DFT results

| formula | space group | system | method | remark | result | lab value |
|---|---|---|---|---|---|---|
| IrCo3Si4 | R3 | -1% (0001) biaxial strain | MACE-MPA-0 (machine-learned potential) | - | cell volume per atom 11.3 Å^3/atom | - |
| HfZr2SiO8 | I-4 | at 5 GPa | WC | doubtful | effective mass of electrons 2.58 m0 | - |
| LaCuPb | P63/mmc | - | PBE+D3(BJ) | doubtful | electronic density of states near the Fermi level (within about 0.2 eV) 0.275 states/eV per atom | - |
| cristobalite-type BPO4 | - | - | DFT-PBEsol | - | cell volume per atom 10.7 Å^3/atom | volume = 10.38 Å³/atom (diffraction) |
| InGa2As2Bi | P3m1 | - | DFT-PBE | - | electronic density of states near the Fermi level (within about 0.2 eV) 0.202 states/eV per atom | - |
| IrCo | R-3m | -2.25% (0001) biaxial strain | DFT-PBE | not the ground state | computed band gap 0.00 eV | - |
| Cu3AsSe4 | I-42m | - | PW91 | - | electronic density of states near the Fermi level (within about 0.2 eV) 0.429 states/eV per atom | - |
| InAlO3 | Cm | - | HSE06@PBE | - | computed Eg (direct) 3.760 eV | - |